- cubic CdTe (110) [F-43m], 7.0 Å thick film: Stillinger-Weber (force field) surface formation energy 0.55 J m-2
- ordered CdS0.2Te0.8 [Cm], As on the Te site (site 2 of 4), 1 in every 12 substituted: PBEsol unit cell dimension a 7.722 angstrom, b-axis length 4.470 angstrom, lattice parameter c 18.55 angstrom, doped-site bond distance d_avg, averaged over the 4 nearest neighbours 2.569 angstrom, relative change in mean atomic volume -1.643 %
- HfZr2N3 [Immm], (001) surface, 19.3 Å film: PET-OMat-S (machine-learned potential) surface formation energy 2.14 J m-2
- CuPt-ordered InAlP2 [R3m], (11-20) surface, 6.0 Å film: CHGNet 0.3.0 (machine-learned potential) surface formation energy 0.40 J m-2
- beta-Ge3N4 [P63/m], (0001) surface, 6.2 Å film: PBE EA 5.12 eV
- ordered PbS0.8Se0.2 [C2/m]: PBE atomic volume 27.7 Å³/atom
- sodium iron zinc arsenide (Na4Fe3ZnAs4) [Pmm2]: r2SCAN (remark: doubtful: it includes the strain energy of another functional's geometry) ΔHf -0.38 eV atom⁻¹
- B2AlAsSb2 [P3m1], P on the As site, 1 in every 4 substituted: PBEsol unit cell dimension a 3.773 angstrom, lattice parameter c 9.408 angstrom, mean nearest-neighbor distance dNN of the dopant site 1.978 angstrom, relative change in mean atomic volume -1.028 %
- alpha-quartz SiO2: MACE-MPA-0+D3(BJ) (machine-learned potential) atomic volume 12.6 Å³/atom; vs observed: volume 12.55 Å³/atom (diffraction)
- LiOH [P4/nmm], free-standing 2D crystal, 2 ML: HSE06+D4 computed Eg^dir 5.392 eV
- ordered In0.5Al0.5P0.5As0.5 [R3m], neutral As vacancy defect (next to 3 Al and 1 In), 32-atom simulation cell, with respect to the elemental phases: SevenNet-0+D3(BJ) (machine-learned potential) defect formation enthalpy ΔHf 2.92 eV
- B2 AlCo: SCAN (remark: doubtful) near-Fermi-level density of states (DOS, window half-width ≈ 0.4 eV) 0.363 states/eV per atom
- Ge5C [P3m1], neutral C vacancy defect, 24 atoms per supercell: SCAN near-Fermi-level density of states (DOS, window half-width ≈ 0.4 eV) 0.170 states/eV per atom
- ordered W0.6Mo0.4 [Fmmm]: PET-OMat-S (machine-learned potential) ΔHf -0.01 eV atom⁻¹
- insizwaite (Bi2Pt), (001) surface plane, 6.7 Å thick film: PBE (remark: doubtful: it includes the strain energy of another functional's geometry) surface formation energy 0.61 J m-2
- calcite CaCO3 [R-3c], neutral Ca vacancy, 40-atom cell, from the pure elements: PBEsol defect formation enthalpy ΔHf 9.94 eV
- TiZrNO [R3m], Nb on the Ti site, 25% Nb doping: r2SCAN near-Fermi-level density of states (DOS, window half-width ≈ 0.4 eV) 0.395 states/eV per atom
- TaTi2C2Si [P3m1], Ga substituting for Si (next to 6 Ti), 16.7% Ga: PBEsol near-Fermi-level density of states (DOS, window half-width ≈ 0.4 eV) 0.344 states/eV per atom
- Co2Al5 intermetallic [P63/mmc], Ni on the Al site (next to 10 Al and 3 Co), 1 in every 20 substituted: r2SCAN near-Fermi-level density of states (DOS, window half-width ≈ 0.4 eV) 0.413 states/eV per atom
- ZrTaMo [Cmmm], (010) surface, 20.8 Å film: WC (remark: doubtful: it includes the strain energy of another functional's geometry) surface formation energy 1.96 J m-2
- yttrium indium nitride (YIn3N4) [Pm-3m], neutral antisite In on the Y sublattice, 32 atoms per supercell: LDA average nearest-neighbor outward relaxation at the defect site -0.040 angstrom, largest displacement magnitude among host-lattice atoms 0.040 angstrom
- rock-salt PbSe (110), 13.2 Å thick film: r2SCAN+rVV10 valence band maximum below the vacuum level 4.81 eV
- BN (110) [F-43m], 9.0 Å thick film: LDA (remark: doubtful: it includes the strain energy of another functional's geometry) surface formation energy 3.44 J m-2
- ordered ZnGa0.5AlIn0.5O4 [C2/m]: PBE mixing enthalpy with respect to R-3m Zn2GaAl3O8 and R-3m Zn2GaIn3O8 32.25 meV per atom